Computed values

When epsilon-InSe (P-6m2) (-1% biaxial strain in the (0001) plane) is calculated with PBE+D3(BJ) (remark: without LO-TO splitting), the maximum zone-center phonon frequency (no LO-TO splitting) is 229 cm-1. When unstrained InSe (P-6m2) is measured, the highest zone-centre phonon is 226 cm⁻¹ (Raman scattering).
We ran DFT (PBEsol) on V2HfCN2 (I4/mmm) (remark: without LO-TO splitting) and found that its maximum zone-center phonon frequency (no LO-TO splitting) is 712 cm-1.
We ran PET-OMat-S (machine-learned potential) on cubic SrTiO3 (Pm-3m) (remark: without LO-TO splitting) and found that its maximum zone-center phonon frequency (no LO-TO splitting) is 509 cm-1. When SrTiO3 (Pm-3m) is measured, the highest zone-centre phonon is 546.1 cm⁻¹ (cubic perovskite, single crystal, 300 K, FTIR reflectivity).
We ran DFT (PBEsol) on hcp Cu ((0001) in-plane biaxial strain of +1%) (remark: without LO-TO splitting) and found that its maximum zone-center phonon frequency (no LO-TO splitting) is 256 cm-1.
When Zn3S2Se (P3m1) (at 1.5 GPa) is calculated with DFT (PBEsol) (remark: without LO-TO splitting), the maximum zone-center phonon frequency (no LO-TO splitting) is 340 cm-1.
We ran DFT (PBEsol) on Zn2STe (R3m) (+2.25% uniaxial strain along [0001], other dimensions held) (remark: without LO-TO splitting) and found that its maximum zone-center phonon frequency (no LO-TO splitting) is 289 cm-1.
We ran DFT (PBEsol) on 4H-SiC (P63mc) (-1.6% [0001] uniaxial strain) (remark: without LO-TO splitting) and found that its maximum zone-center phonon frequency (no LO-TO splitting) is 928 cm-1. Experimentally, unstrained SiC (3C (zinc blende), F-43m) has a highest zone-centre phonon of 797.5 cm⁻¹ (292 K, FTIR reflectance).
When In2PAs (P-4m2) is calculated with GFN1-xTB (tight binding) (remark: without LO-TO splitting), the maximum zone-center phonon frequency (no LO-TO splitting) is 326 cm-1.